wurtz-stannite Cu₂CdSiS₄ | r²SCANh | lattice constant a 7.614 angstrom | b-axis length 6.447 angstrom | lattice constant c 6.238 angstrom [measured: a = 7.6, b = 6.48, c = 6.25 Å (diffraction, on the paper's own axes)]
RbPb₂Br₅ [I4/mcm] | DFT-r2SCAN | lattice constant a 8.480 angstrom | lattice constant c 14.847 angstrom [measured: a = 8.445, c = 14.593 Å (tetragonal (NH4)Pb2Br5 type, 300 K, synchrotron X-ray powder diffraction)]
NaB₃O₅ [P2₁/c] | optB88-vdW | lattice constant a 8.865 angstrom | b-axis length 11.137 angstrom | lattice constant c 12.120 angstrom | angle β between lattice vectors a and c 89.86 °
GdCd4O(BO3)3 [Cm] | HSEsol | lattice constant a 7.859 angstrom | b-axis length 15.570 angstrom | lattice constant c 3.501 angstrom | angle β between lattice vectors a and c 100.06 °
C15 CaAl₂ [Fd3̄m] | revPBE+D3 | lattice constant a 7.857 angstrom [measured: a = 8.038 Å (Cu2Mg type)]
LuMnO3 [P63cm] | vdW-DF2 | lattice constant a 6.155 angstrom | lattice constant c 11.659 angstrom [measured: a = 6.032, c = 11.358 Å (hexagonal, powder, XRD Rietveld refinement)]
alpha-KHF₂ [I4/mcm] | r²SCAN+D3 | lattice constant a 5.585 angstrom | lattice constant c 6.676 angstrom [measured: a = 5.67, c = 6.81 Å (tetragonal)]
CsErZnTe₃ [Cmcm] | DFT-HSE06 | lattice constant a 4.404 angstrom | b-axis length 17.211 angstrom | lattice constant c 11.631 angstrom [measured: a = 4.36, b = 16.706, c = 11.534 Å (153 K, diffraction, on the paper's own axes)]
L12 PtCu₃ | OFR2 | lattice constant a 3.666 angstrom [measured: a = 3.68 Å (cP4)]
Mn3B4 [Immm] | vdW-DF2 | lattice constant a 2.977 angstrom | b-axis length 3.064 angstrom | lattice constant c 12.763 angstrom [measured: a = 2.96, b = 3.032, c = 12.86 Å (diffraction, on the paper's own axes)]
rock-salt HoN | AM05 | lattice constant a 4.820 angstrom [measured: a = 4.877 Å (NaCl type)]
perovskite BaZrS₃ [Pnma] | r²SCAN+D4 | lattice constant a 7.110 angstrom | b-axis length 10.001 angstrom | lattice constant c 7.019 angstrom [measured: a = 7.053, b = 9.973 Å (orthorhombic distorted perovskite (GdFeO3 type), powder, Pnma setting, X-ray diffraction, on the paper's own axes)]
phenakite (Be₂SiO₄) | revPBE+D3 | lattice constant a 12.485 angstrom | lattice constant c 8.261 angstrom [measured: a = 12.472, c = 8.252 Å (phenacite)]
chalcopyrite CuAlSe₂ [I4̄2d] | rVV10 | lattice constant a 5.686 angstrom | lattice constant c 11.216 angstrom [measured: a = 5.6, c = 10.91 Å (chalcopyrite)]
D03 Fe₃Si | vdW-DF2 | lattice constant a 5.710 angstrom [measured: a = 5.64 Å]
Re₂C [P6₃/mmc] | DFT-PBEsol | lattice constant a 2.834 angstrom | lattice constant c 9.826 angstrom [measured: a = 2.842, c = 9.858 Å (powder XRD)]
D022 NbAl3 [I4/mmm] | PBE0 | lattice constant a 3.825 angstrom | lattice constant c 8.583 angstrom [measured: a = 3.845, c = 8.601 Å (diffraction)]
defect chalcopyrite ZnGa₂Se₄ [I4̄] | DFT (LDA) | lattice constant a 5.433 angstrom | lattice constant c 10.746 angstrom [measured: a = 5.496, c = 10.99 Å (thiogallate)]
orthorhombic BeSiN₂ | BLYP | lattice constant a 5.028 angstrom | b-axis length 5.809 angstrom | lattice constant c 4.732 angstrom [measured: a = 2.869, c = 4.668 Å (mean value; basic cell, superstructure ignored, on the paper's own axes)]
orthorhombic Sb2Se3 [Pnma] | DFT-PBEsol | lattice constant a 11.801 angstrom | b-axis length 3.979 angstrom | lattice constant c 11.321 angstrom [measured: a = 11.68 Å (300 K, on the paper's own axes)]
Fe3P [I-4] | optB86b-vdW | lattice constant a 8.979 angstrom | lattice constant c 4.349 angstrom [measured: a = 9.09, c = 4.446 Å (Fe3P type)]
rhombohedral perovskite CsGeCl₃ | DFT-PBE | lattice constant a 7.762 angstrom | lattice constant c 9.768 angstrom
kyawthuite (BiSbO₄) [C2/c] | RPBE | lattice constant a 12.299 angstrom | b-axis length 5.012 angstrom | lattice constant c 5.752 angstrom | angle β between lattice vectors a and c 101.81 ° [measured: b = 4.878 Å (single crystal, single-crystal XRD, on the paper's own axes)]
TiS₃ [P2₁/m] | BEEF-vdW | lattice constant a 5.086 angstrom | b-axis length 3.427 angstrom | lattice constant c 9.273 angstrom | angle β between lattice vectors a and c 96.78 ° [measured: a = 4.968, b = 3.401, c = 8.81 Å (295 K, powder X-ray diffraction, on the paper's own axes)]